formula  space group  system  expt.  method  remark  result
NbOBr3  P-421m  -  -  M06-HF  -  calculated largest eigenvalue gap in the neighborhood of the Fermi level 8.870 eV; calculated highest occupied to lowest unoccupied eigenvalue gap 8.870 eV
CsK2CdF5  Immm, orthorhombic  neutral V_F center (next to 2 Cd), 36 atoms/cell  -  HSE06  -  calculated largest eigenvalue gap in the neighborhood of the Fermi level 3.906 eV; calculated highest occupied to lowest unoccupied eigenvalue gap 1.349 eV; total spin moment ms of the cell 1 μB; maximum atom-resolved spin moment 0.062 μB
SnO2  -  sheet  -  r²SCAN  -  calculated largest eigenvalue gap in the neighborhood of the Fermi level 3.380 eV; calculated highest occupied to lowest unoccupied eigenvalue gap 3.380 eV
Ba4B2N4O  Cmce, orthorhombic  Sr_Ba center (10-fold site), 1 of 16 replaced  -  vdW-DF-C09  -  calculated largest eigenvalue gap in the neighborhood of the Fermi level 2.803 eV; calculated highest occupied to lowest unoccupied eigenvalue gap 2.803 eV
Na3LiI4  Cmmm  Zn substituting for Na (site 2 of 2), 1 in 12  -  r²SCAN+rVV10  -  calculated largest eigenvalue gap in the neighborhood of the Fermi level 2.050 eV; calculated highest occupied to lowest unoccupied eigenvalue gap 0.524 eV
NaHS  R3m  Te substituting for S, 1 in 12  -  r²SCANh  -  calculated largest eigenvalue gap in the neighborhood of the Fermi level 4.099 eV; calculated highest occupied to lowest unoccupied eigenvalue gap 4.099 eV
ordered Bi2S0.5Te2.5  P1, triclinic  Sb_Te center (site 5 of 5), 1 of 15 replaced  -  MS-B86bl  -  calculated largest eigenvalue gap in the neighborhood of the Fermi level 0.218 eV; calculated highest occupied to lowest unoccupied eigenvalue gap 0.000 eV
SrCaHf2O6  Imm2  neutral O vacancy (site 1 of 3), 30-atom cell  -  HSE06  -  calculated largest eigenvalue gap in the neighborhood of the Fermi level 3.438 eV; calculated highest occupied to lowest unoccupied eigenvalue gap 1.698 eV
NbCl3Br  C2/m, monoclinic  -  -  r²SCAN+D3(BJ)  -  calculated largest eigenvalue gap in the neighborhood of the Fermi level 1.227 eV; calculated highest occupied to lowest unoccupied eigenvalue gap 1.227 eV
MgCd3SeTe3  Amm2, orthorhombic  -  -  mBEEF  -  calculated largest eigenvalue gap in the neighborhood of the Fermi level 1.280 eV; calculated highest occupied to lowest unoccupied eigenvalue gap 1.280 eV
Sr2B2S5  P1  -  -  HSE06  -  calculated largest eigenvalue gap in the neighborhood of the Fermi level 3.729 eV; calculated highest occupied to lowest unoccupied eigenvalue gap 3.729 eV
zinc blende gallium antimonide  F-43m, cubic  Ir_Ga center, 1 of 16 replaced  undoped GaSb (F-43m): band gap = 0.73 eV (298 K)  HSE06  -  calculated largest eigenvalue gap in the neighborhood of the Fermi level 0.247 eV; calculated highest occupied to lowest unoccupied eigenvalue gap 0.000 eV
In6Ga2PtO8  Fm-3m, cubic  Hg_In center, 1 of 12 replaced  -  GGA-PBEsol  -  calculated largest eigenvalue gap in the neighborhood of the Fermi level 0.414 eV; calculated highest occupied to lowest unoccupied eigenvalue gap 0.000 eV
CsBeBr3  R3m, rhombohedral  -  -  HSE06  -  calculated largest eigenvalue gap in the neighborhood of the Fermi level 5.527 eV; calculated highest occupied to lowest unoccupied eigenvalue gap 5.527 eV
CuBSSe  I212121, orthorhombic  Br_S center, 1 of 8 replaced  -  HSE06  -  calculated largest eigenvalue gap in the neighborhood of the Fermi level 1.479 eV; calculated highest occupied to lowest unoccupied eigenvalue gap 0.000 eV
CsZnAs  P-6m2, hexagonal  neutral V_Zn center, 36 atoms/cell  -  HSE06  doubtful  calculated largest eigenvalue gap in the neighborhood of the Fermi level 0.549 eV; total spin moment ms of the cell 2 μB
BaGa2B2O7  Cmcm, orthorhombic  neutral V_Ga center, 24 atoms/cell  -  BLYP  -  calculated largest eigenvalue gap in the neighborhood of the Fermi level 3.341 eV; calculated highest occupied to lowest unoccupied eigenvalue gap 0.000 eV
KBi2SbO6  R3, rhombohedral  As_Sb center, 1 of 4 replaced  -  HSE06  doubtful: the cells may differ in a second way, such as a distortion that only some of them made, so their differences needn't come from the stated change  calculated largest eigenvalue gap in the neighborhood of the Fermi level 4.234 eV; calculated highest occupied to lowest unoccupied eigenvalue gap 4.234 eV
Sr4GeTeI2  P2/m, monoclinic  As_Ge center, 1 of 4 replaced  -  rev-vdW-DF2  -  calculated largest eigenvalue gap in the neighborhood of the Fermi level 0.245 eV; calculated highest occupied to lowest unoccupied eigenvalue gap 0.000 eV
Pt2SSe3  -  Sb substituting for Se (site 5 of 6) in a sheet, 8.33% Sb  -  HSE06  -  calculated largest eigenvalue gap in the neighborhood of the Fermi level 1.431 eV; calculated highest occupied to lowest unoccupied eigenvalue gap 0.000 eV
lithium tantalate (LiTaO3)  Cmcm, orthorhombic  Br_O center (next to 2 Li and 1 Ta), 1 of 18 replaced  undoped LiTaO3 (R3c): optical gap = 4.64 eV (single crystal, optical absorption)  HSE06@PBE  -  calculated largest eigenvalue gap in the neighborhood of the Fermi level 2.950 eV; calculated highest occupied to lowest unoccupied eigenvalue gap 1.496 eV; total spin moment ms of the cell 1 μB; maximum atom-resolved spin moment 0.303 μB
Zn3Ga2Se6  R3, rhombohedral  neutral V_Ga center (site 2 of 2), 44 atoms/cell  -  TASK  doubtful: the moment doesn't fit the electron count, so bands are partly filled on this k-mesh  calculated largest eigenvalue gap in the neighborhood of the Fermi level 2.405 eV; calculated highest occupied to lowest unoccupied eigenvalue gap 0.000 eV
Li10Ga2SeS7  Pm, monoclinic  distant pair  -  r²SCAN  -  calculated largest eigenvalue gap in the neighborhood of the Fermi level 3.263 eV; calculated highest occupied to lowest unoccupied eigenvalue gap 3.263 eV
α-silicon nitride  P31c, trigonal  Pd_Si center (site 1 of 2), 1 of 12 replaced  undoped Si3N4 (P31c): optical gap = 5.6 eV (powder, diffuse reflectance edge)  TASK  -  calculated largest eigenvalue gap in the neighborhood of the Fermi level 3.222 eV; calculated highest occupied to lowest unoccupied eigenvalue gap 0.456 eV